Calculated properties

| Formula | Symmetry | Case | measured | Functional | Result |
|---|---|---|---|---|---|
| Cs5Y6CuSe6S6 | P321, No. 150 | - | - | r2SCAN+rVV10 | E_form -1.99 eV/atom |
| Na2CuAs | Cmcm, No. 63 | - | - | r²SCAN | atomic volume 20.7 Å³ per atom |
| Na2ZnSbI | P4/nmm, No. 129 | - | - | r²SCAN | atomic volume 27.8 Å³ per atom |
| Sc2GaAs | Cmcm, No. 63 | - | - | r²SCAN | bulk modulus K 84 GPa |
| Cs2Rb6K6Si4Te3F24 | R-3m, No. 166 | - | - | r²SCAN | atomic volume 22.7 Å³ per atom |
| La2ThO5 | R-3m, No. 166 | - | - | r²SCAN | area-averaged γ of the equilibrium crystal shape (ECS) 0.83 J m⁻²; largest {hkl} Wulff area fraction 82 %; degree of flatness of the equilibrium particle shape 1; elongation ratio of the Wulff shape 1.01; sphericity of the Wulff shape 0.85; ΔEf (5 nm particle) -3.755 eV/atom |
| CsInHfBr6 | F-43m | - | - | r2SCAN+rVV10 | E_form -1.57 eV/atom |
| Sm4Re3Al5 | P21, No. 4 | - | - | r²SCAN | shear modulus 55 GPa; modulus of elasticity in tension 141 GPa |
| Mg4Ag11Be | I4/mmm, No. 139 | - | - | r²SCAN | atomic volume 17.0 Å³ per atom |
| Ag3VS4 | I-42m | - | - | r2SCANh | atomic volume 22.2 Å³ per atom |
| Sc2Hf3Ir3Cu2Sn2Sb3 | R3m, No. 160 | - | - | HSE06 | calculated bandgap energy 0.49 eV |
| ordered Mg0.25Hg0.75Te | I-42m, No. 121 | - | - | HSE06 | calculated bandgap energy 0.80 eV |
| cubic pyrochlore terbium pyrogermanate | - | - | Tb2Ge2O7 (P41212): volume 13.32 Å³/atom (diffraction) | r2SCAN+rVV10 | atomic volume 11.1 Å³ per atom |
| Pd32C | Pm-3m, No. 221 | no spin | - | r²SCAN | atomic volume 14.7 Å³ per atom |
| TaNi2TeSe | Pnma | - | - | r2SCAN+rVV10 | magnetic moment per atom 0.00 μB per atom |
| ordered Mg0.5Hg0.5In2Se4 | P-4, No. 81 | neutral In monovacancy | - | r2SCAN+rVV10 | change in total supercell magnetisation on introducing a vacancy 1 Bohr magnetons |